DFT results

compound  space group  system  functional  volume per atom [Å³/atom]  observed
W$_{2}$RuCo$_{5}$  Amm2, No. 38  -  DFT-PBEsol  11.6  -
La$_{2}$MoO$_{6}$  I$\bar{4}$2m, No. 121  -  PET-OMat-S (machine-learned potential)  16.8  volume = 14.85 Å³/atom (diffraction)
Ba$_{4}$Pt$_{2}$AuZn  P$\bar{6}$m2, No. 187  (11$\bar{2}$0) plane strained biaxially by +2.4%  WC  36.6  -
cadmium selenide  P4$_{2}$/mnm, No. 136  -  DFT-r2SCAN  30.4  CdSe (P63mc): volume = 28.05 Å³/atom (diffraction)
Ba$_{3}$Sr$_{3}$Ir$_{3}$Al$_{2}$Ga  Cm, No. 8  -  DFT-PBEsol  33.5  -
SnGe3Pb6  I-4m2  -  MS1  35.0  -
IrRuNi4Al6  I4mm  -  optB88-vdW  12.7  -
KBiHf$_{2}$O$_{6}$  R3, No. 146  -  PET-MAD-S 1.6 (machine-learned potential)  14.0  -
ordered RbAuSe$_{0.5}$S$_{2.5}$  C2, No. 5  -  DFT-r2SCAN  28.8  -
Sc$_{6}$O  P$\bar{3}$1m, No. 162  -  DFT-PBEsol  20.2  -
lutetium pyrosilicate  Fd$\bar{3}$m, No. 227  -  MACE-MPA-0 (machine-learned potential)  9.9  Lu2Si2O7 (C2/m): volume = 12.51 Å³/atom (293 K, diffraction)
Co$_{2}$NiRuAl$_{4}$  Pmm2, No. 25  -  DFT-r2SCAN  12.0  -